## TiNaSe₂ (space group I4̄m2)
DFT-PBEsol results
bulk modulus B: 35 GPa

## ordered Ge₂.₅Sn₁.₅C₃ (space group Cm)
PET-MAD-S 1.6 (machine-learned potential) results
bulk modulus B: 65 GPa

## Ga₂PtCuSr (space group I4̄m2)
DFT-PBEsol results
bulk modulus B: 75 GPa

## RhHgTlI₆ (space group P312)
revPBE0 results
bulk modulus B: 12 GPa

## AlTa₂W (space group P4₂/mmc)
EAM (force field) results
remark: doubtful: the cell is unstable against strain in DFT
bulk modulus B: 191 GPa

## AlGeP (space group P3m1)
DFT-PBEsol results
bulk modulus B: 80 GPa

## Rb₃ClI₂ (space group P3̄m1)
MACE-MPA-0 (machine-learned potential) results
bulk modulus B: 11 GPa

## trigonal BaSi₂, at p = 1 GPa
PET-OMAD-S (machine-learned potential) results
bulk modulus B: 56 GPa
measured: BaSi2 (Pnma) at ambient pressure: bulk modulus = 27.9 GPa

## ordered Al₀.₅Ga₁.₅Te₃ (space group P1)
DFT-r2SCAN results
bulk modulus B: 26 GPa

## FeMg₂H₆ (space group Fm3̄m)
DFT-PBEsol results
bulk modulus B: 85 GPa
measured: bulk modulus = 75.4 GPa (powder, high-pressure synchrotron X-ray diffraction)

## KSeO4 (space group P-1)
MACE-MPA-0 (machine-learned potential) results
bulk modulus B: 17 GPa

## AlPtV₆ (space group Pm3̄)
DFT-HSE06 results
bulk modulus B: 219 GPa